Calculated properties

Within DFT (PBEsol), Ti4CN3 (space group Pm-3m) (+1% uniaxial strain along [110]) is found to have a V/N of 9 Å³ per atom.
Within DFT (PBEsol), W3Mo2Si10 (space group Fmmm) (+4.5% uniaxial strain along [100]) is found to have a V/N of 14 Å³ per atom.
Within DFT (r2SCAN), beta-salt of tartar (+0.5% uniaxial strain along [010]) is found to have a V/N of 16 Å³ per atom. In experiments on unstrained K2CO3 (P21/c), the volume is 15.71 Å³/atom (diffraction).
PbSiGe2 (space group P3m1) was studied in DFT (PBEsol), where its V/N equals 27 Å³ per atom.